{"formula": "MnNi", "sg": "#166", "xc": "LDA", "E_form [eV atom⁻¹]": 0.05}
{"formula": "BrLi", "case": "isolated sheet, in-plane strain: +1.6%, biaxial", "xc": "PBE+D4", "total energy per atom referenced to zero strain [meV per atom]": 1.780, "avg. in-plane σ2D (tension > 0) [N/m]": 0.491}
{"formula": "Mg3Sb2", "sg": "P-3m1", "xc": "PBEsol", "volume [Å3/atom]": 25.8, "expt.": "volume 26.18 Å³/atom (diffraction)"}
{"formula": "Föppl-structure LiO", "case": "biaxially strained by -0.75% in the (0001) plane", "xc": "PBEsol", "total (electronic + ionic) dielectric constant": 8.7}
{"formula": "hexagonal La2O3", "sg": "#164", "case": "biaxially strained by -1.5% in the (0001) plane", "xc": "revPBE", "volume [Å3/atom]": 16.8, "expt.": "unstrained La2O3 (Ia-3): volume 18.62 Å³/atom (diffraction)"}
{"formula": "Se2W", "case": "isolated sheet", "xc": "PBEsol", "calculated Eg [eV]": 1.67}
{"formula": "Ir3Mn", "sg": "#63", "xc": "PBE", "calculated Eg [eV]": 0.00}
{"formula": "CoMnNi6", "sg": "#25", "xc": "AM05", "magnetic moment [μB/atom]": 1.08}
{"formula": "AsGa5P4", "sg": "#160", "case": "-1.6% axial strain in the [1-100] direction", "xc": "PBEsol", "electron effective mass m* [m₀]": 0.33}
{"formula": "AsGaInP", "sg": "#160", "case": "biaxially strained by +1% in the (0001) plane", "xc": "PBE", "(0001) out-of-plane strain [%]": -0.478}
{"formula": "Mo3ReS8", "sg": "P-6m2", "xc": "PBE+D3(BJ)", "volume [Å3/atom]": 17.1}
{"formula": "MgFeO2", "sg": "R-3m", "xc": "r2SCAN", "density of electronic states g(E) within roughly 0.2 eV on either side of the Fermi level [states/eV per atom]": 0.413, "average electron speed at the Fermi level [10⁵ m/s]": 2.072, "electron spin polarization in an energy window around EF [%]": -100, "maximum site-projected spin moment [μ_B]": 3.633}